Calculated properties

At the GGA-PBE level, WHfO5 in No. 31 (-3.6% uniaxial deformation along [100]) shows a calculated band gap of 1.04 eV.
According to r²SCAN, B19 PdTi in No. 51 (+1.5% uniaxial deformation along [010]) has a lowest zone-centre optic mode frequency (negative when imaginary) of 77.72 cm⁻¹.
At the PW91 level, Sn5Ge7 in P3 shows a DOS near EF (about ±0.4 eV) of 0.104 states/eV per atom.
At the GGA-PBE level, Na3As-type Na3Sb shows a lowest zone-centre optic mode frequency (negative when imaginary) of 50.90 cm⁻¹.
According to LDA, a two-dimensional crystal of HgGeTe2 (-1.2% in-plane biaxial strain) (remark: doubtful) has a work function φ of 5.24 eV.
At the WC level, L10 FePt in P4/mmm (-0.8% biaxial strain in the (001) plane) shows a total magnetic moment per atom of 1.59 μ_B/atom. In experiments on unstrained FePt (P4/mmm), the net moment is 1.7 μB/atom.
According to PET-OMat-S (machine-learned potential), Cd2STe in No. 115 (+1% equibiaxial strain in (110)) (remark: without LO-TO splitting) has an ω_max(Γ) of 219 cm⁻¹.
At the r2SCAN+SOC level, Cu3MoTi2 in No. 156 shows a DOS near EF (about ±0.2 eV) of 0.911 states/eV per atom.
At the LDA level, cubic perovskite CaCsCl3 (-3% equibiaxial strain in (110)) (remark: without LO-TO splitting) shows an ω_max(Γ) of 369 cm⁻¹.
At the PBEsol+D3(BJ) level, a two-dimensional crystal of GaTe (uniaxial ΔL/L0 = +3% along the in-plane direction orthogonal to a shortest lattice vector) shows a lowest zone-centre optic mode frequency (negative when imaginary) of 38.59 cm⁻¹.
At the LDA level, NbVS4 in No. 187 (remark: doubtful) shows a spin polarization P close to the Fermi level of -12.05 %.
According to AM05, PtIrGeSi in No. 6 has a DOS near EF (about ±0.2 eV) of 0.148 states/eV per atom.
At the GFN1-xTB (tight binding) level, karrooite (Ti2MgO5) in No. 63 (+1.5% equibiaxial strain in (001), other strain components zero) shows a calculated band gap of 1.78 eV. In the lab, unstrained Ti2MgO5 (pseudobrookite, Cmcm) shows a band gap of 3.4 eV.
At the rev-vdW-DF2 level, Ga2PI in P3m1 shows a formation enthalpy of -0.22 eV atom⁻¹.
According to PET-OMAD-S (machine-learned potential), PbZnPAs in No. 24 (remark: without LO-TO splitting) has an ω_max(Γ) of 320 cm⁻¹.
According to GGA-PBE, SnInAg2 in No. 187 (-0.75% uniaxial deformation along [0001]) (remark: doubtful) has an average Fermi velocity of 9.347 10⁵ m/s.
At the GGA-PBEsol level, Ga3InB2N6 in No. 156 shows an atomic volume of 10.1 Å^3/atom.
According to GGA-PBEsol, NiPdCoFe in No. 47 (remark: doubtful) has a DOS near EF (about ±0.2 eV) of 0.757 states/eV per atom.
At the PET-OMat-S (machine-learned potential) level, zinc-blende SiGe shows an energy relative to the I-4m2 phase of -323.6 meV per atom.
At the GGA-PBEsol level, LiAsF6 in No. 148 (sheared by +1.12% between the [11-20] and [1-100] axes) shows a mean nearest-neighbour (NN) spacing of 1.803 Å, a distance from fluorine to the closest atom in its first coordination shell of 1.770 Å and a maximum first-shell bond length around fluorine of 1.771 Å.
At the WC level, NiCo2RuSi8 in No. 8 (remark: doubtful: it includes the strain energy of another functional's geometry) shows a formation enthalpy of -0.46 eV atom⁻¹.
At the MEAM (force field) level, CuNi in No. 187 shows an atomic volume of 11.4 Å^3/atom.
At the MACE-MPA-0 (machine-learned potential) level, SnTiHf2O8 in No. 111 shows a lowest zone-centre optic mode frequency (negative when imaginary) of -45.06 cm⁻¹.
At the GGA-PBE level, GeFe2O4 in No. 227 (+1.5% equibiaxial strain in (111)) shows a total magnetic moment per atom of 1.14 μ_B/atom.
At the GGA-PBEsol level, IrBi2 in P21/c shows a density ρ of 13.81 g cm⁻³, a mean nearest-neighbour (NN) spacing of 2.709 Å, a unit-cell parameter a of 6.888 Å, a b lattice parameter of 6.805 Å, a cell length c of 6.978 Å and a ∠(a, c) of the conventional cell of 116.2 °. When it is measured, a = 6.901, b = 6.788, c = 6.962 Å (powder, cell quoted from ICSD 424397, on the paper's own axes).
According to r²SCAN, GaInCu2O4 in No. 44 (remark: doubtful) has a hole effective mass (harmonic mean over directions) of 3.082 mₑ.
At the GGA-PBE level, FeMnSr2O6 in No. 123 (sheared by +2.25% between the [110] and [001] axes) shows a DOS near EF (about ±0.2 eV) of 0.150 states/eV per atom, a spin polarization P close to the Fermi level of 18.32 % and a largest atomic spin magnetic moment of 3.421 Bohr magnetons.
At the GFN1-xTB (tight binding) level, a two-dimensional crystal of PtZrS2Se2 (+1.5% in-plane biaxial strain) (remark: doubtful: this method may have relaxed the cell to another structure than the given one) shows a lowest zone-centre optic mode frequency (negative when imaginary) of 52.76 cm⁻¹.
At the WC level, BiPb2ScO6 in No. 38 (using the ScPb2TaO6 cell parameters) (remark: doubtful: the gap is so narrow that the bands may be crossed or inverted) shows a calculated band gap of 0.08 eV.
At the GLLB-SC level, Ge2SSe in No. 11 shows a calculated smallest valence-to-conduction band gap at the same k-point of 1.800 eV. Experimentally, Ge2SSe (alloy, Pnma) has a smallest direct gap of 1.38 eV (polarised absorption and photoreflectance).
According to GGA-PBE, NiPdPtFe in No. 47 (+2.4% equibiaxial strain in (100)) has a DOS near EF (about ±0.2 eV) of 0.801 states/eV per atom, a spin polarization P close to the Fermi level of -61.55 % and a largest atomic spin magnetic moment of 3.257 Bohr magnetons.
At the LDA level, In2TeS in No. 166 shows a formation enthalpy of -0.43 eV atom⁻¹.